Compound & Space group & System & Functional & Remark & Result & experiment \\
\hline
PtTe5 & P2/m & (100) surface, 5.1 Å film & rVV10 & - & work function 5.02 eV & - \\
monoclinic aluminum orthoniobate(110) surface & - & 7.2 Å thick layer & LDA & doubtful: it includes the strain energy of another functional's geometry & E$_{surf}$ 1.10 J m⁻² & - \\
YMnGe & - & (001) film, about 14 Å thick (on the ordered crystal's own axes), with Ga for the outermost Y & HISS & - & net magnetization 1.34 Bohr magnetons per atom & - \\
AuCu$_{4}$In & #216 & In-site Mg, 1/4 substitution & PBEsol & - & average DOS within approximately ±0.4 eV of the Fermi level 0.339 states/eV per atom & - \\
Sc2Co3Al & P63/mmc & (10-10) surface, 8.7 Å film & HSE06 & doubtful & average DOS within approximately ±0.2 eV of the Fermi level 0.403 states/eV per atom; spin polarization P close to the Fermi level 5.25 % & - \\
ferrous dititanate & #2 & O-site F (next to 2 Fe and 2 Ti), 1/20 substitution & PBEsol & doubtful: it relaxed to a cell whose proportions differ from the given one's by over 8% & calculated largest eigenvalue gap in the neighborhood of the Fermi level 0.410 eV; calculated HOMO-LUMO energy gap ΔE$_{HL}$ 0.000 eV & - \\
LiNbO3-type zinc metatitanate & - & - & LDA & - & calculated largest eigenvalue gap in the neighborhood of the Fermi level 2.874 eV; calculated HOMO-LUMO energy gap ΔE$_{HL}$ 2.874 eV & ZnTiO3 (R-3): band gap 3.06 eV \\
LaCoIn$_{5}$ & #123 & La-site Zr, 1/4 substitution & HSE06 & - & average DOS within approximately ±0.4 eV of the Fermi level 0.344 states/eV per atom & - \\
BaSr2FeSn2O9 & P-3m1 & - & LDA+U & - & calculated electronic band gap 0.00 eV & - \\
InSeF & C2/m & - & BEEF-vdW & - & calculated E$_{g}$^dir 1.588 eV & - \\
Ti$_{3}$Ir(110) surface & #225 & 4.4 Å thick layer & rMS-RPBEl & - & work function 3.93 eV & - \\
NaLiTa$_{2}$S$_{4}$ & #164 & neutral antisite Ta on the Na sublattice, 72-atom simulation cell & r2SCAN & - & avg. 1NN radial relaxation around the defect (+ outward, − inward) -0.134 Å; maximum change in position of a host atom 0.138 Å & - \\
HfTaSnSe$_{6}$ & #156 & Ta-site vanadium, 1/4 substitution & rev-vdW-DF2 & - & net μ$_{spin}$ per cell 2.657 μB; maximum site-projected spin moment 1.902 μB & - \\
Ni$_{3}$Ge$_{4}$ & #12 & - & PBEsol & - & min. optical phonon freq. at Γ (imag. as negative) 115.0 cm-1 & - \\
CuZn$_{2}$AlTe$_{4}$ & #121 & Al-site Sn, 1/5 substitution & SevenNet-l3i5 (machine-learned potential) & - & energy of substitution 0.95 eV & - \\
La$_{3}$Rh$_{2}$In$_{3}$(010) surface & #12 & 11.9 Å thick layer & r2SCAN & - & mean nearest-neighbour (NN) spacing 2.759 Å; separation of the film's two opposite outermost atomic planes 9.950 Å; minimum interatomic distance 2.437 Å & - \\
ordered Rb0.2K0.8F & C2/m, #12 & (110) surface plane, 10.8 Å film & HSE06 & - & mean nearest-neighbour (NN) spacing 2.546 Å; separation of the film's two opposite outermost atomic planes 9.852 Å; minimum interatomic distance 2.373 Å & - \\
Zr$_{2}$SSe$_{2}$Te & #8 & 2D form, 1-layer & HSE06+D3(BJ) & doubtful: this k-mesh is coarse for a metal & IP 5.48 eV & - \\
BaIn$_{4}$Ge$_{2}$ & #136 & - & PET-OMat-S (machine-learned potential) & - & min. optical phonon freq. at Γ (imag. as negative) 20.51 cm-1 & - \\
Zr$_{2}$VC(11$\bar{2}$0) surface & #194 & 4.8 Å thick layer & r2SCAN & doubtful & E$_{surf}$ 1.94 J m⁻² & - \\
4Hb-tantalum disulphide & - & Ta-site Li (site 2 of 2), 1/12 substitution & HSE06+D3(BJ) & - & energy of substitution 2.97 eV & - \\
Ta$_{2}$Pd$_{3}$ & #139 & Ta-site vanadium, 1/10 substitution & HSE06 & - & energy of substitution 0.22 eV & - \\
Zn8S7Se & P-4m2 & Hg substituting for Zn (site 3 of 4), 12.5% Hg & LDA & - & calculated largest eigenvalue gap in the neighborhood of the Fermi level 1.189 eV; calculated HOMO-LUMO energy gap ΔE$_{HL}$ 1.189 eV & - \\
CoPd$_{2}$Ni$_{5}$ & #71 & - & PBEsol & - & average DOS within approximately ±0.2 eV of the Fermi level 1.188 states/eV per atom; spin polarization P close to the Fermi level -67.81 %; Hill shear modulus 64.52 GPa; polycrystalline Young's modulus (Hill) 175.9 GPa; maximum site-projected spin moment 1.780 μB; ν$_{VRH}$ 0.363 & - \\
SmSeO3Cl & Pnma & (010) surface, 7.1 Å film & PBEsol & - & net magnetization 0.83 Bohr magnetons per atom & - \\
La2PdAs2 & P63/mmc & Pt substituting for Pd, 1 in 6 & PBEsol & - & average DOS within approximately ±0.4 eV of the Fermi level 0.267 states/eV per atom & - \\
TaVMo & #74 & - & PBEsol & - & average DOS within approximately ±0.4 eV of the Fermi level 0.571 states/eV per atom; Hill shear modulus 86.78 GPa; polycrystalline Young's modulus (Hill) 231.8 GPa; highest phonon frequency at q = 0 for the cell used in the calculation 411.2 cm-1; mixing enthalpy with respect to Fd$\bar{3}$m TaV$_{2}$ and Fd$\bar{3}$m TaMo$_{2}$ -98.72 meV/atom; ν$_{VRH}$ 0.335 & - \\
Re$_{2}$SeTe$_{3}$ & #2 & - & PBE0 & - & calculated largest eigenvalue gap in the neighborhood of the Fermi level 1.545 eV; calculated HOMO-LUMO energy gap ΔE$_{HL}$ 1.545 eV & - \\
AgInSeTe & #9 & - & r2SCAN & - & m$_{h}$* (harmonic average over directions) 0.147 m0 & - \\
KCdCO$_{3}$F & #188 & - & HSE06 & - & calculated largest eigenvalue gap in the neighborhood of the Fermi level 4.931 eV; calculated HOMO-LUMO energy gap ΔE$_{HL}$ 4.931 eV & KCdCO3F (P-6m2): optical gap 5.46 eV (powder, UV-vis diffuse reflectance) \\
VTaC$_{2}$ & - & (100) surface slab, roughly 13 Å in thickness, outermost V sites occupied by W & PBEsol & - & mean nearest-neighbour (NN) spacing 2.082 Å; thickness between the outermost atoms 11.11 Å; nearest-neighbor distance between a substituted site and the rest of the film 1.978 Å & - \\
TiCo & Pm-3m & W substituting for Co, 1 in 16 & r2SCAN & doubtful & net μ$_{spin}$ per cell 12.13 μB & - \\